Computed values

Formula & Space group & System & Method & Remark & Result & experiment \\
\hline
Mg2CdZn3Te6 & P3m1 & - & r²SCAN & - & density of states within about 0.4 eV of the Fermi level 0.329 states/eV per atom & - \\
tetragonal sodium aluminate (NaAlO$_2$) & I$\bar{4}$2d & - & r²SCAN & - & volume 12.1 Å³ per atom & - \\
rhombohedral Al$_4$InAs$_4$Sb & R3m & - & GGA-PBEsol & - & calculated smallest direct gap 0.522 eV & - \\
tetragonal AlGaN$_2$ & I$\bar{4}$2d & (001) in-plane biaxial strain of -2.25% & r²SCAN & - & volume 10.7 Å³ per atom & - \\
triclinic AlInHg$_2$I$_4$ & P1 & (001) in-plane biaxial strain of +0.75% & HSE & - & calculated band gap 2.58 eV & - \\
orthorhombic HfSH$_2$ & Pmn2$_1$ & - & GW (G0W0@HSE06) & - & calculated band gap 1.03 eV & - \\
tetragonal VGeP & P4/nmm & - & vdW-DF-cx & doubtful: it includes the strain energy of another functional's geometry & energy of formation -0.34 eV per atom & - \\
orthorhombic silicon monotelluride (SiTe) & Cmc2$_1$ & - & GW (G0W0@r²SCAN) & - & calculated smallest direct gap 1.259 eV & - \\
Cs2NaAsBr6 & Fm-3m & - & WC & - & calculated band gap 2.45 eV & - \\
rhombohedral SnPbTe$_2$ & R3m & under uniaxial strain of +1.2% in the [1$\bar{1}$00] direction & r²SCAN+rVV10 & - & energy relative to the unstrained cell 0.588 meV/atom; uniaxial stress, positive in tension 0.468 GPa & - \\
rhombohedral Ba$_2$AsI & R3m & - & r²SCAN & - & volume 42.3 Å³ per atom & - \\
rhombohedral Zn$_3$Be$_2$Se$_4$Te & R3m & (11$\bar{2}$0) in-plane biaxial strain of -1% & SevenNet-0+D3(BJ) (machine-learned potential) & - & energy relative to the unstrained cell 1.437 meV/atom; mean in-plane stress, positive in tension -1.082 GPa & - \\
orthorhombic KLaPbSeTe$_2$ & Cmcm & - & MACE-MPA-0 (machine-learned potential) & - & volume 38.2 Å³ per atom & - \\
FeCo2In4 & I4/mmm & - & HSE & doubtful: the cell isn't fully relaxed & volume 19.3 Å³ per atom & - \\
rhombohedral BiLi$_2$NaBr$_6$ & R$\bar{3}$ & - & r²SCAN & - & lattice constant a 6.980 Å; lattice constant c 20.81 Å; density 4.116 g/cm³; mean distance to the nearest neighbour 2.744 Å; shortest distance from Na to its first shell of neighbours 2.965 Å; longest distance from Na to its first shell of neighbours 2.965 Å & - \\
orthorhombic AgIrCaBaN & Imma & (001)-plane biaxial strain: +1%, cell clamped out of plane & r²SCAN+SOC & - & density of states within about 0.2 eV of the Fermi level 0.438 states/eV per atom & - \\
Mo4VRu & P4/mmm & - & HSE & - & density of states within about 0.2 eV of the Fermi level 0.584 states/eV per atom & - \\
CoPd2Si6 & P-3m1 & - & TM & - & energy of formation -0.34 eV per atom & - \\
tetragonal Cu$_2$RhMg$_3$ & P4/mmm & - & LDA & - & bulk modulus 98 GPa & - \\
hexagonal Ba$_2$Zn$_2$SiPb & P$\bar{6}$m2 & - & r²SCAN & - & density 5.903 g/cm³; mean distance to the nearest neighbour 2.941 Å; lattice constant a 4.574 Å; lattice constant c 9.950 Å; mean distance from the Pb site to its 3 nearest neighbours 2.641 Å & - \\
NaLiV2S4 & P-3m1 & - & PET-OMAD-S (machine-learned potential) & - & energy of formation -1.21 eV per atom & - \\
rhombohedral Fe$_2$LaSi & R$\bar{3}$m & - & HISS & doubtful & bulk modulus 76 GPa & - \\
AsN2F5 & Immm & - & HSE06+D3(BJ) & - & energy of formation -1.58 eV per atom & - \\
tetragonal Ga$_3$InSb$_4$ & I$\bar{4}$2m & - & HSE & - & calculated band gap 0.53 eV & Ga0.75In0.25Sb (alloy, F-43m): band gap 0.5 eV (polycrystal, 300 K, electrical and optical) \\
tetragonal In$_3$BP$_4$ & P$\bar{4}$m2 & - & GGA-PBEsol & - & volume 21.3 Å³ per atom & - \\
cubic NbScCa$_2$O$_6$ & Fm$\bar{3}$m & - & AK13 & - & mean electron mass 0.73 electron masses & - \\
trigonal K$_6$O$_2$Se & P$\bar{3}$1m & - & HSE & - & calculated band gap 1.94 eV & - \\
V3Pt5 & Amm2 & - & GGA-PBEsol & - & energy of formation -0.51 eV per atom & - \\
V2CrS6 & P-31m & - & HSE12 & - & net moment 0.45 μB per atom & - \\
tetragonal CuLa$_2$LiO$_2$S$_2$ & P$\bar{4}$m2 & (100) in-plane biaxial strain of -1.6% & GW (G0W0@HSE06) & - & calculated smallest direct gap 3.474 eV & - \\
Ti2S & P63/mmc & - & HSE & - & volume 15.7 Å³ per atom & Ti2S (Pnnm): volume 14.72 Å³/atom (diffraction) \\
tetragonal Al$_2$Ga$_2$InAs$_5$ & I$\bar{4}$m2 & - & r²SCAN+D3(BJ)-ATM+SOC & - & volume 23.6 Å³ per atom & - \\